r2SCAN predicts that hcp yttrium (space group P63/mmc) ((11-20) biaxial strain, ε = -0.75%) has a D(E) averaged from about 0.2 eV below to about 0.2 eV above EF of 1.830 states/eV per atom, a mean magnitude of the group velocity on the Fermi surface of 2.857 10⁵ m/s, an energy difference ΔE with respect to the unstrained lattice of 0.983 meV per atom and an average in-plane normal stress (+ tensile, − compressive) of -0.626 GPa. PBEsol predicts that TaVN (tantalum vanadium nitride) (space group P3m1) (in the TaNbN lattice) has a D(E) averaged from about 0.2 eV below to about 0.2 eV above EF of 0.497 states/eV per atom, a mean magnitude of the group velocity on the Fermi surface of 4.253 10⁵ m/s, an isotropically averaged Drude plasma energy of 4.453 eV, an in-plane Drude plasma frequency of 4.366 eV, an unscreened plasma frequency along c of 4.621 eV and a ρ0λ averaged over transport directions of 11.84 10⁻¹⁶ Ω m². PBE gives TaHf2C3 (tantalum hafnium carbide) (space group P-3m1) (in the TaNb2C3 lattice) a D(E) averaged from about 0.2 eV below to about 0.2 eV above EF of 0.222 states/eV per atom. optB88-vdW gives rock-salt LaS (space group Fm-3m) (+2% biaxial strain in the (001) plane, other dimensions held) a D(E) averaged from about 0.2 eV below to about 0.2 eV above EF of 0.519 states/eV per atom, a mean magnitude of the group velocity on the Fermi surface of 7.905 10⁵ m/s, an energy difference ΔE with respect to the unstrained lattice of 13.85 meV per atom and an average in-plane normal stress (+ tensile, − compressive) of 4.033 GPa. PBEsol gives C49 hafnium disilicide a D(E) averaged from about 0.2 eV below to about 0.2 eV above EF of 0.239 states/eV per atom, a G_VRH of 102.0 GPa, an E_Hill of 246.7 GPa, a Voigt-Reuss-Hill Poisson ratio ν_VRH of 0.210, a longitudinal sound velocity vl (polycrystalline) of 5.827 km/s and a transverse wave speed cT in a polycrystalline solid of 3.532 km/s. PBE predicts that ordered Si0.5Sn0.5 (space group R-3m) has a D(E) averaged from about 0.2 eV below to about 0.2 eV above EF of 0.224 states/eV per atom and a mean magnitude of the group velocity on the Fermi surface of 4.297 10⁵ m/s. PBEsol+SOC predicts that TiVSi2 (titanium vanadium silicide) (space group P4/mmm) has a D(E) averaged from about 0.2 eV below to about 0.2 eV above EF of 0.750 states/eV per atom and a mean magnitude of the group velocity on the Fermi surface of 2.811 10⁵ m/s. PBE+SOC predicts that intermetallic Ti2RuCu (space group P4/mmm) has a D(E) averaged from about 0.2 eV below to about 0.2 eV above EF of 0.975 states/eV per atom and a mean magnitude of the group velocity on the Fermi surface of 2.553 10⁵ m/s. PBEsol gives ZrRuSi (zirconium ruthenium silicide) (space group F-43m) a D(E) averaged from about 0.2 eV below to about 0.2 eV above EF of 1.464 states/eV per atom, a mean magnitude of the group velocity on the Fermi surface of 2.774 10⁵ m/s, an isotropically averaged Drude plasma energy of 4.658 eV and a ρ0λ averaged over transport directions of 7.550 10⁻¹⁶ Ω m². PBEsol predicts that Zr2RuC (zirconium ruthenium carbide) (space group P63/mmc) has a D(E) averaged from about 0.2 eV below to about 0.2 eV above EF of 0.674 states/eV per atom, a G_VRH of 83.08 GPa, an E_Hill of 217.4 GPa, a second-order elastic constant C11 of 308.6 GPa, a second-order elastic constant C12 of 103.7 GPa and a second-order elastic constant C13 of 131.9 GPa. r2SCAN predicts that fluorite-type NbH2 (space group Fm-3m) has a D(E) averaged from about 0.2 eV below to about 0.2 eV above EF of 0.318 states/eV per atom, a mean magnitude of the group velocity on the Fermi surface of 5.662 10⁵ m/s, an isotropically averaged Drude plasma energy of 6.053 eV and a ρ0λ averaged over transport directions of 8.162 10⁻¹⁶ Ω m². PBEsol gives LaRhSi3 (lanthanum rhodium silicide) (space group I4mm) a D(E) averaged from about 0.2 eV below to about 0.2 eV above EF of 0.354 states/eV per atom, an isotropically averaged Drude plasma energy of 4.105 eV, an in-plane Drude plasma frequency of 4.272 eV, an unscreened plasma frequency along c of 3.751 eV, a ρ0λ averaged over transport directions of 17.06 10⁻¹⁶ Ω m² and a basal-plane ρλ of 15.99 10⁻¹⁶ Ω m². PBE gives γ-TiCu (space group P4/nmm) (+3% biaxial strain in the (001) plane) a D(E) averaged from about 0.2 eV below to about 0.2 eV above EF of 0.619 states/eV per atom, a mean magnitude of the group velocity on the Fermi surface of 3.603 10⁵ m/s, an energy difference ΔE with respect to the unstrained lattice of 11.36 meV per atom and an average in-plane normal stress (+ tensile, − compressive) of 4.937 GPa. PBEsol gives ordered Hf0.5Zr0.5WN2 (space group I-4m2) (in the HfZrTi2N4 lattice) a D(E) averaged from about 0.2 eV below to about 0.2 eV above EF of 0.491 states/eV per atom. PBEsol predicts that Heusler ZrCu2Al (space group Fm-3m) has a D(E) averaged from about 0.2 eV below to about 0.2 eV above EF of 0.317 states/eV per atom, a mean magnitude of the group velocity on the Fermi surface of 7.085 10⁵ m/s, a G_VRH of 51.65 GPa, an E_Hill of 138.1 GPa, a second-order elastic constant C11 of 186.1 GPa and a second-order elastic constant C12 of 118.1 GPa. rSCAN predicts that face-centered cubic palladium (at 8 GPa) has a D(E) averaged from about 0.2 eV below to about 0.2 eV above EF of 1.934 states/eV per atom and a mean magnitude of the group velocity on the Fermi surface of 3.122 10⁵ m/s. r2SCAN predicts that rutile iridium(IV) oxide (at 1.5 GPa) has a D(E) averaged from about 0.2 eV below to about 0.2 eV above EF of 0.474 states/eV per atom, an isotropically averaged Drude plasma energy of 3.925 eV, an in-plane Drude plasma frequency of 4.248 eV, an unscreened plasma frequency along c of 3.180 eV, a ρ0λ averaged over transport directions of 11.99 10⁻¹⁶ Ω m² and a basal-plane ρλ of 10.66 10⁻¹⁶ Ω m². PBEsol predicts that ordered GaP0.5As0.5 (space group R-3m) (in the Al2PAs lattice) has a D(E) averaged from about 0.2 eV below to about 0.2 eV above EF of 0.452 states/eV per atom and a mean magnitude of the group velocity on the Fermi surface of 8.515 10⁵ m/s. r2SCAN gives wolfram (space group Im-3m) a D(E) averaged from about 0.2 eV below to about 0.2 eV above EF of 0.391 states/eV per atom, a mean magnitude of the group velocity on the Fermi surface of 8.580 10⁵ m/s, an isotropically averaged Drude plasma energy of 7.449 eV and a ρ0λ averaged over transport directions of 9.009 10⁻¹⁶ Ω m². In the lab, W (Im-3m) shows a plasma energy of 7 eV (infrared surface-wave interferometry). In the lab, W (Im-3m) shows a product of resistivity and mean free path of 10.1 10⁻¹⁶ Ω m² (film, by Fuchs' model, Fuchs-Sondheimer fit of resistivity against thickness). PBEsol predicts that dimolybdenum nitride (space group P42/mnm) has a D(E) averaged from about 0.2 eV below to about 0.2 eV above EF of 0.701 states/eV per atom, an isotropically averaged Drude plasma energy of 4.090 eV, an in-plane Drude plasma frequency of 3.621 eV, an unscreened plasma frequency along c of 4.896 eV, a ρ0λ averaged over transport directions of 10.76 10⁻¹⁶ Ω m² and a basal-plane ρλ of 13.53 10⁻¹⁶ Ω m². RPBE gives delta′-niobium(III) nitride a D(E) averaged from about 0.2 eV below to about 0.2 eV above EF of 0.216 states/eV per atom and a mean magnitude of the group velocity on the Fermi surface of 4.216 10⁵ m/s. LDA predicts that intermetallic RuNiAl2 (space group P4/mmm) (in the RuNiSi2 lattice) has a D(E) averaged from about 0.2 eV below to about 0.2 eV above EF of 0.335 states/eV per atom and a mean magnitude of the group velocity on the Fermi surface of 5.513 10⁵ m/s. PBEsol gives W7Ta (space group P-4m2) a D(E) averaged from about 0.2 eV below to about 0.2 eV above EF of 0.430 states/eV per atom, a G_VRH of 131.7 GPa, an E_Hill of 345.1 GPa, a second-order elastic constant C11 of 603.0 GPa, a second-order elastic constant C12 of 159.1 GPa and a second-order elastic constant C13 of 155.7 GPa. r2SCAN gives AlTiC2 (aluminum titanium carbide) (space group R-3m) a D(E) averaged from about 0.2 eV below to about 0.2 eV above EF of 0.425 states/eV per atom, a mean magnitude of the group velocity on the Fermi surface of 4.860 10⁵ m/s, an isotropically averaged Drude plasma energy of 5.748 eV, an in-plane Drude plasma frequency of 6.253 eV, an unscreened plasma frequency along c of 4.572 eV and a ρ0λ averaged over transport directions of 8.680 10⁻¹⁶ Ω m².